Computed values

tetragonal MgBeGe2As4 (space group I-4)
functional: r2SCAN
r2SCAN phonon thermal conductivity in the a direction at room temperature from Boltzmann transport theory: 22.83 W/m-K
lattice thermal cond. κ_latt ∥ b (T = 300 K, r2SCAN, Boltzmann eq.): 22.83 W/m-K
lattice thermal conductivity along the c axis at room temperature (BTE, r2SCAN): 21.66 W/m-K
phonon mean free path at 50% cumulative lattice thermal conductivity at room temperature (BTE, r2SCAN): 341.1 nm
Tr(κL)/3 of the isotopically pure material at room temperature (BTE, r2SCAN functional): 22.97 W/m-K
four-phonon contribution to the total scattering rate of heat-carrying phonons at room temperature (BTE, r2SCAN): 8.1 %

chalcopyrite BeSiAs2 (space group I-42d)
functional: ensemble Monte Carlo (on r2SCAN's valleys corrected by HSE06)
electron drift velocity reduction from E_peak to 2E_peak: 6 %
electron peak velocity v_peak: 1.14 10⁷ cm/s
E-field to attain 90% of max. electron velocity: 44 kV/cm
electron mobility parallel to the electric field (Monte Carlo): 730 cm2/V·s
average carrier energy for electrons under a 100 kV/cm applied field: 0.168 eV
average electron velocity over the first 50 nm at 100 kV/cm: 1.28 10⁷ cm/s

TaMo2Be2 (space group P4/mbm)
functional: r2SCAN
net transport spin polarization along the majority-spin direction: 0.00 %
lowest plasma frequency ωp along any direction: 3.09 eV
largest principal plasma frequency: 5.59 eV
ρλ product: 15.8 10⁻¹⁶ Ω m²
ρ × λ (best axis): 8.7 10⁻¹⁶ Ω m²
worst-axis ρλ product: 26.6 10⁻¹⁶ Ω m²

orthorhombic intermetallic Ag2Au3Zn3 (space group Immm), (110) facet
functional: PBEsol
workfunction: 4.67 eV

Fe2WO6 (space group P42/mnm)
functional: r2SCAN+U
remark: without scattering by spins
r2SCAN+U phonon thermal conductivity in the a direction at room temperature from Boltzmann transport theory: 7.65 W/m-K
lattice thermal conductivity along the b axis at room temperature (BTE, r2SCAN+U): 7.65 W/m-K
κL along c at room temperature (r2SCAN+U, phonon BTE): 6.84 W/m-K
largest principal value of the r2SCAN+U BTE lattice thermal conductivity tensor at room temperature: 7.65 W/m-K
directionally averaged isotopically pure lattice thermal conductivity κ_lat at room temperature from the Boltzmann transport equation with r²SCAN+U: 7.41 W/m-K

AgCd2GaS4 (space group Pmn21)
functional: HSE06
calculated band gap: 2.25 eV
expt.: band gap = 2.15 eV (300 K)

orthorhombic yttrium germanide (YGe2) (space group Cmcm)
functional: r2SCAN
crystal density: 6.03 g/cc
energy relative to the most stable decomposition products: 33 meV atom⁻¹
cohesive energy per atom: 4.61 eV atom⁻¹
Fermi-level density of states: 0.43 per eV per atom

tetragonal magnesium manganese chromium oxide (Mg30MnCrO32) (space group P4/mmm)
functional: r2SCAN+U
remark: the magnetic order is undecided
maximum local magnetic moment: 4.20 Bohr magnetons
saturation magnetic polarisation Js: 0.17 T
energy of the lowest non-ferromagnetic order relative to the ferromagnetic state: 0.0 meV per magnetic atom

cubic copper titanium telluride (Cu4TiTe4) (space group P-43m), (110) facet
functional: r2SCAN+rVV10
surface energy: 0.63 J/m^2

orthorhombic Sc4SbS2 (space group Cmcm)
functional: r2SCAN, from the optical spectrum
Drude plasma energy ħω_p: 2.12 eV

cubic scandium magnesium nitride (Sc3MgN) (space group Pm-3m)
functional: r2SCAN
compression modulus: 96 GPa

triclinic Ag6(TeO6)(O2) (space group P-1)
functional: r2SCAN+rVV10
shear modulus: 27 GPa
Young's modulus of elasticity: 70 GPa

cubic Sr2AlSbO6 (space group Fm-3m)
functional: HSE06
calculated band gap: 4.13 eV

RbV3O8 (space group P21/m)
functional: r2SCAN
shear modulus: 17 GPa
Young's modulus of elasticity: 43 GPa

GaAl7O12 (space group R-3)
functional: r2SCAN+rVV10
compression modulus: 257 GPa

alpha-GeSe (space group Pnma)
functional: Boltzmann equation in r2SCAN+rVV10
wave-like tunneling fraction of the lattice thermal conductivity at room temperature from the Boltzmann transport equation with r2SCAN: 2.75 %
κL,max/κL,min at room temperature (r2SCAN, BTE): 6.43
lattice thermal conductivity along the least conductive direction at room temperature (dispersion-corrected r2SCAN): 1.40 W/m-K
r2SCAN+vdW average phonon linewidth-to-frequency ratio at room temperature: 1.0 %
mean κ_lat at room temperature obtained by solving the phonon Boltzmann equation with r2SCAN force constants: 4.68 W/m-K
expt.: thermal conductivity = 1.8 W/(m K) (polycrystal, 300 K)